MgZnSn2O6 [R3] (-2.4% biaxial strain in the (0001) plane) was studied in rigid-ion Morse (force field), where its volume equals 11 Å³/atom.
Within LDA, fluorite-type LuH2 [Fm-3m] is found to have a volume of 10 Å³/atom. As measured, it has a volume of 10.62 Å³/atom (diffraction).
Sr3Zr3In2C2 [P-4m2] was studied in rev-vdW-DF2, where its volume equals 24 Å³/atom.
Within PBE, HfCoGa5 [P4/mmm] (+1% biaxial strain in the (001) plane) is found to have a volume of 17 Å³/atom.
Within PET-OMat-S (machine-learned potential), InBSb2 [P-4m2] is found to have a volume of 26 Å³/atom.
Sc2AlN3 [Immm] was studied in PBEsol, where its volume equals 10 Å³/atom.
8H-ZnS [P63mc] (-1.5% uniaxial strain along [0001]) was studied in SevenNet-0 (machine-learned potential), where its volume equals 20 Å³/atom. Measurements on unstrained ZnS (8-layer polytype, P63mc) find a volume of 19.71 Å³/atom (diffraction).
PbHfNSb [P3m1] was studied in PBEsol, where its volume equals 23 Å³/atom.
Within PBEsol, RbBi2 [Fd-3m] is found to have a volume of 36 Å³/atom.
Within PBEsol, MgCd2ZnO4 [P3m1] is found to have a volume of 14 Å³/atom.
Pb2FeNbO6 [P4/mmm] (+1.2% biaxial strain in the (001) plane) was studied in CHGNet 0.3.0 (machine-learned potential) (remark: not the ground state), where its volume equals 13 Å³/atom.
Within WC, CuPt-ordered InGaAs2 is found to have a volume of 26 Å³/atom.